First-principles data

- pyrite-type NiSe₂ [Pa3̄]: vdW-DF-cx site-resolved spin magnetic moment of Ni 0.00 μ_B
- monoclinic CuO: RPBE enthalpy of formation -0.46 eV per atom [lab value: formation enthalpy = -157.3 kJ/mol (tenorite, 298 K)]
- wadeite-type K₂Si₄O₉: BEEF-vdW unit cell dimension a 6.716 angstrom, c-axis lattice parameter 9.626 angstrom [lab value: a = 6.612, c = 9.51 Å (diffraction)]
- TiBr₄ (titanium bromide) [Pa3̄]: rev-vdW-DF2 unit cell dimension a 11.137 angstrom [lab value: a = 11.27 Å (D1_1 (SnI4 type), diffraction)]
- rutile MnF₂ [P4₂/mnm]: PBE0 highest zone-center phonon frequency with LO-TO splitting 486 cm-1
- Y5Sn3 [P63/mcm]: PET-OMat (a learned potential that was trained on PBE), at its own relaxed structure and not DFT's volume 28.6 A^3/atom [lab value: volume = 28.03 Å³/atom (diffraction)]
- CsCl-type CsI: rVV10 calculated direct band gap 3.70 eV [lab value: band gap = 6.2 eV]
- LiYF4 [I41/a]: vdW-DF3-opt2 elastic stiffness c33 164 GPa, elastic stiffness c44 38.3 GPa, elastic stiffness c66 22.8 GPa [lab value: C33 = 156 GPa (single crystal), C44 = 40.6 GPa (ultrasonic), C66 = 17.7 GPa (ultrasonic)]
- MnI2 [P-3m1], on the r2SCAN+U+rVV10 structure: G0W0 from r²SCAN calculated band gap E_g 4.05 eV [lab value: MnI2 (P-3m1): band gap = 4.4 eV (film, 1 layer, scanning tunnelling microscopy and spectroscopy)]
- Cs₂HgSn₃S₈ (cesium mercury tin sulfide) [P2₁2₁2₁]: GGA-PBE enthalpy of formation -0.62 eV per atom
- α-Al₂O₃, using the r²SCAN-relaxed structure: HSE06 with spin-orbit coupling calculated band gap E_g 8.10 eV [lab value: band gap = 8.8 eV (α (sapphire))]
- MnP-type PtGe [Pnma]: LDA enthalpy of formation -0.51 eV per atom [lab value: formation enthalpy = -90.79 kJ/mol (direct synthesis calorimetry)]
- scheelite-type BaMoO4 [I41/a]: revPBE highest zone-center phonon frequency with LO-TO splitting 870 cm-1
- spinel ZnCr₂S₄ [Fd3̄m]: r²SCAN+D4 elastic stiffness c33 148 GPa, elastic stiffness c44 56.5 GPa, elastic stiffness c66 56.5 GPa
- TlSe-type TlS: r²SCAN-L volume 27.0 A^3/atom [lab value: volume = 25.76 Å³/atom (diffraction)]
- Bi₂Ge₃O₉ [P6₃/m]: HSEsol shear modulus (isotropic average) 35.7 GPa, E (polycrystalline average) 85.9 GPa, effective isotropic Poisson ratio 0.205, elastic stiffness c11 111 GPa, elastic stiffness c12 14.7 GPa, elastic stiffness c13 28.2 GPa
- cubic SrTiO₃ [Pm3̄m]: revPBE+D3 bulk modulus 174 GPa [lab value: bulk modulus = 178.7 GPa (perovskite, isothermal)]
- K2Si2O5 [Cc]: LDA calculated direct band gap 4.51 eV
- Zn3In2S6 [P3m1]: HSEsol volume 21.0 A^3/atom [lab value: volume = 22.29 Å³/atom (diffraction)]
- rutile SnO₂ [P4₂/mnm]: PBE0 (remark: the highest of several in any direction) Γ-point LO phonon wavenumber 756 cm-1
- rock-salt PbSe: optB86b-vdW calculated band gap E_g 0.34 eV [lab value: band gap = 0.28 eV (300 K)]
- rock-salt TmTe, 4f states included as valence states: PBE+U bulk modulus 37 GPa [lab value: bulk modulus = 46 GPa]
- Cs₂HgSn₃Se₈ (cesium mercury tin selenide) [P2₁2₁2₁]: GGA-PBE unit cell dimension a 8.181 angstrom, lattice parameter b 13.663 angstrom, c-axis lattice parameter 18.950 angstrom [lab value: a = 7.92, b = 12.666, c = 18.538 Å (293 K, diffraction, on the paper's own axes)]
- marcasite-type RuSb2 [Pnnm]: LDA longitudinal sound speed c_l 5.25 km/s, shear wave velocity 3.08 km/s, θ_Debye 367 K [lab value: Debye temperature = 359 K (single crystal, calorimetric, specific heat)]
- Bi₂Hg₃S₂Cl₈ [C2/m]: GGA-PBE unit cell dimension a 13.228 angstrom, lattice parameter b 7.587 angstrom, c-axis lattice parameter 9.583 angstrom, interaxial angle β 116.97 ° [lab value: a = 12.938, b = 7.383, c = 9.261 Å (on the paper's own axes)]
- PrNi5 [P6/mmm]: rev-vdW-DF2 volume 14.0 A^3/atom [lab value: volume = 14.12 Å³/atom (diffraction)]
- rock-salt AgCl [Fm-3m]: SCAN bulk modulus 53 GPa [lab value: bulk modulus = 44.03 GPa (rock salt, single crystal, 300 K, adiabatic, ultrasonic pulse)]
- Cu3Au-type ScPt₃: r²SCANh volume 15.6 A^3/atom [lab value: volume = 15.45 Å³/atom (diffraction)]
- CdSb (cadmium antimonide) [Pbca]: PBE0 elastic stiffness c33 75.2 GPa, elastic stiffness c44 17.0 GPa, elastic stiffness c66 25.1 GPa
- Pb2NbO2(SeO3)2Cl [P21], on the r2SCAN structure: B3LYP calculated band gap E_g 3.97 eV [lab value: Pb2NbO2(SeO3)2Cl (monoclinic): band gap = 3.67 eV]
- L12 ScRh₃: rev-vdW-DF2 volume 14.8 A^3/atom [lab value: volume = 14.83 Å³/atom (diffraction)]
- scheelite-type PbWO₄ [I4₁/a]: r²SCAN+D3 (remark: D3 may have made this false) elastic stiffness c33 100 GPa, elastic stiffness c44 26.6 GPa, elastic stiffness c66 43.3 GPa